Calculated properties

Task: estimate the r2SCAN+rVV10 result for β-cobalt (spin-unpolarized).
Answer: formation energy 0.48 eV per atom
Experiment gives Co (face-centered cubic, Fm-3m) a formation enthalpy of 0.11 kcal/mol, or 0.00477 eV/atom (298 K, relative to hexagonal Co).

Q: What does r2SCAN+rVV10 give for cubic lanthanum titanium trioxide [Pm3̄m, cubic]?
A: The formation energy is -3.55 eV per atom.

Task: estimate the r²SCAN result for Ti₁₆C₅N₃ [R3̄m, rhombohedral].
Answer: formation energy -0.98 eV per atom

Task: estimate the r2SCAN+rVV10 result for LiUF₅ [I4₁/a, tetragonal].
Answer: formation energy -3.82 eV per atom

Q: What does r2SCAN+rVV10 give for GeSbTe₃ [R3̄, rhombohedral]?
A: The formation energy is -0.11 eV per atom.

Q: What does HSE06+D3 give for Bi₂AlS₄Cl [C2/m, monoclinic]?
A: The formation energy is -0.82 eV per atom.

Q: What does r2SCAN+rVV10 give for rock salt strontium polonide?
A: The formation energy is -1.76 eV per atom.

Task: estimate the r²SCAN result for tristrontium aluminate (Sr₃Al₂O₆) [R3, rhombohedral].
Answer: formation energy -3.20 eV per atom
In experiments on Sr3Al2O6 (Pa-3), the formation enthalpy is -3544.7 kJ/mol (298 K).

Q: What does HSE06+D3 give for HoAu₃(NO₂)₄(NO₃)₁₆ [P1̄, triclinic]?
A: The formation energy is -0.27 eV per atom.

Task: estimate the r²SCAN result for HfReSi [P6̄2m, hexagonal].
Answer: formation energy -0.85 eV per atom

Q: What does r²SCAN give for CeTeO₅ [C2/c, monoclinic]?
A: The formation energy is -2.15 eV per atom.

Q: What does r²SCAN give for cubic perovskite strontium chromite [Pm3̄m, cubic]?
A: The formation energy is -2.68 eV per atom.

Q: What does r²SCAN give for AlB2-type TaB2 [P6/mmm]?
A: The formation energy is -0.68 eV per atom.
Experiment gives it a formation enthalpy of -209.2 kJ/mol, or -0.7227 eV/atom (hexagonal, 298 K).

Task: estimate the r2SCAN+rVV10 result for AgHg₂GaSe₄ [I4̄2m, tetragonal].
Answer: formation energy -0.37 eV per atom

Q: What does r²SCAN give for SrZnB₂O₅ [C2, monoclinic]?
A: The formation energy is -2.61 eV per atom.

Q: What does r²SCAN give for R-Nb2O5 [C2/m]?
A: The formation energy is -2.88 eV per atom.
In the lab, Nb2O5 (phase not stated) shows a formation enthalpy of -2.815 eV/atom (298 K).

Q: What does r²SCAN give for Ca₃MoO₆ [R3, rhombohedral]?
A: The formation energy is -2.91 eV per atom.

Task: estimate the r2SCAN+rVV10 result for CdZnGe₂As₄ [I4̄, tetragonal].
Answer: formation energy -0.16 eV per atom

Task: estimate the r²SCAN result for MgAg₇ [Fm3̄m, cubic].
Answer: formation energy -0.05 eV per atom

Task: estimate the r²SCAN result for Ti₆Zn₂N [P3̄m1, trigonal] (spin-unpolarized).
Answer: formation energy -0.56 eV per atom

Task: estimate the HSE06+D3 result for Sn₂As₂Se₅ [P3̄m1, trigonal].
Answer: formation energy -0.23 eV per atom

Q: What does r²SCAN give for B2 WMo?
A: The formation energy is -0.01 eV per atom.

Task: estimate the r2SCAN+U result for murdochite-type Ni₆MnO₈.
Answer: formation energy -1.37 eV per atom

Task: estimate the DFT-LDA result for orthorhombic Ru₂Ge₃.
Answer: formation energy -0.39 eV per atom

Q: What does HSE give for corundum-type Mg₄Nb₂O₉?
A: The formation energy is -2.77 eV per atom.
Experiment gives it a formation enthalpy of -4424 kJ/mol (powder, DSC heat of reaction of MgO with Nb2O5).

Q: What does r2SCAN+U give for MnTi₅Nb₁₈O₃₆ [P3, trigonal]?
A: The formation energy is -2.78 eV per atom.

Task: estimate the r²SCAN result for Zr₃InC [Cmcm, orthorhombic].
Answer: formation energy -0.68 eV per atom

Task: estimate the r²SCAN result for Ag₃Hg₂In₃Te₈ [P4̄, tetragonal].
Answer: formation energy -0.33 eV per atom

Task: estimate the HSEsol result for AgPb11Sn4Te16 [P1].
Answer: formation energy -0.36 eV per atom

Q: What does r²SCAN give for LiBSe₂ [I4̄2d, tetragonal]?
A: The formation energy is -0.67 eV per atom.

Q: What does r²SCAN give for In₆ReO₁₂ [R3̄, rhombohedral]?
A: The formation energy is -1.79 eV per atom.

Q: What does r²SCAN give for La₂ZnSi [P2₁/m, monoclinic]?
A: The formation energy is -0.58 eV per atom.